| crystal | space group | system | method | remark | result | expt. |
|---|---|---|---|---|---|---|
| ZnWO4 (zinc tungsten oxide) | P2/c, monoclinic | - | GGA-PBEsol | - | volume per atom 11 A^3/atom | volume 11.07 Å³/atom (293 K, diffraction) |
| ordered In0.5Al0.5Sb | Pmn2_1, orthorhombic | - | r²SCAN | - | volume per atom 32 A^3/atom | - |
| Co3N | P-6m2 | - | LDA | - | DOS near EF (about ±0.2 eV) 0.899 states/eV per atom; Fermi-surface average of vF 2.202 10⁵ m/s; spin polarization near the Fermi level -44.10 %; largest local spin magnetic moment μ_spin 1.784 Bohr magnetons | - |
| In4P3Bi | P-43m | - | PBEsol+D3 | - | volume per atom 28 A^3/atom | - |
| Ru3Al5 | Amm2 | on the lattice of Ag3Al5 | HISS | - | calculated band gap 0.0 eV | - |
| TaMo7 | Im-3m, cubic | - | EAM (force field) | without LO-TO splitting | highest optical phonon frequency at Γ 282 1/cm | - |
| VRhZn | P4/nmm, tetragonal | biaxial ε∥ = -2%, (001) plane | PET-OMAD-S (machine-learned potential) | without LO-TO splitting | highest optical phonon frequency at Γ 322 1/cm | - |
| MoIrGe | F-43m | - | GGA-PBEsol | - | elastic modulus C44 76.65 GPa; directionally averaged bare plasma frequency 4.586 eV; product of resistivity and electron mean free path, averaged over directions 9.557 10⁻¹⁶ Ω m²; polycrystalline Poisson's ratio ν (Hill average) 0.372; longitudinal sound speed in the polycrystalline material 5.067 km s⁻¹; vt (polycrystal) 2.286 km s⁻¹ | - |
| C6N6O3 | P6_3/m, hexagonal | pressure: 2 GPa | HSE06+D3(BJ) | without LO-TO splitting | highest optical phonon frequency at Γ 2345 1/cm | - |
| TaNb2VN4 | Pmm2 | - | GGA-PBEsol | - | DOS near EF (about ±0.2 eV) 0.103 states/eV per atom; VRH shear modulus G 238.7 GPa; Young's modulus E in the Hill approximation 580.3 GPa; polycrystalline Poisson's ratio ν (Hill average) 0.215; longitudinal sound speed in the polycrystalline material 8.227 km s⁻¹; vt (polycrystal) 4.955 km s⁻¹ | - |
| HfTaB4 | Pmmm, orthorhombic | lattice parameters set to HfZrB4 values | GGA-PBEsol | - | calculated band gap 0.0 eV | - |
| CsLiTa2O6 | Pmm2, orthorhombic | - | Hartree-Fock | - | calculated min. direct gap 12.10 eV | - |
| HfS (hafnium monosulfide) | I4_1md, tetragonal | - | HSE06 | - | calculated band gap 0.3 eV | - |
| LaPdGa2Si | Imm2, orthorhombic | - | HSE06 | - | heat of formation -0.9 eV per atom | - |
| BeCdSe2 | Pmc21 | - | GGA-PBEsol | - | bulk modulus 63 GPa | - |
| P2S3 | P21/c | - | HISS | - | calculated min. direct gap 3.606 eV | - |